Calculated properties

formula; symmetry; method; result; measured
Fe7Co8Sb; Pm-3m; r²SCAN; net magnetization 2.2 μB/atom; -
Li2AgAsSe4; I-4; r²SCAN; average volume per atom 25 Å^3/atom; -
Hf2Be4O; P-6m2; r²SCAN; formation energy from the elements -0.8 eV per atom; -
BaAl2TiO6; P1; r2SCAN+U; average volume per atom 14 Å^3/atom; -
LaFe2As2; I4/mmm; r²SCAN; bulk modulus B_0 88 GPa; -
Sr2CrNbO6; I4/m; r²SCAN; "negative of the reaction energy for CO2 uptake 1.30 eV per molecule; first-step CO2 uptake by mass 15.9 %"; -
ScNiSi; F-43m; GGA-PBE; average volume per atom 16 Å^3/atom; ScNiSi (Pnma): volume 14.81 Å³/atom (diffraction)
KAuCl3; I4/mmm; HSEsol; theoretical band gap 1.2 eV; -
NbV2Cl6; P-31c; r2SCAN+U+rVV10; formation energy from the elements -1.4 eV per atom; -
V3WB4; Pmm2; GGA-PBE; "modulus of rigidity (G) 228 GPa; E 542 GPa"; -
PaCl4F; I4/m; r2SCAN+rVV10; formation energy from the elements -2.5 eV per atom; -
Fe5Co3; Im-3m; GGA-PBE; average volume per atom 12 Å^3/atom; -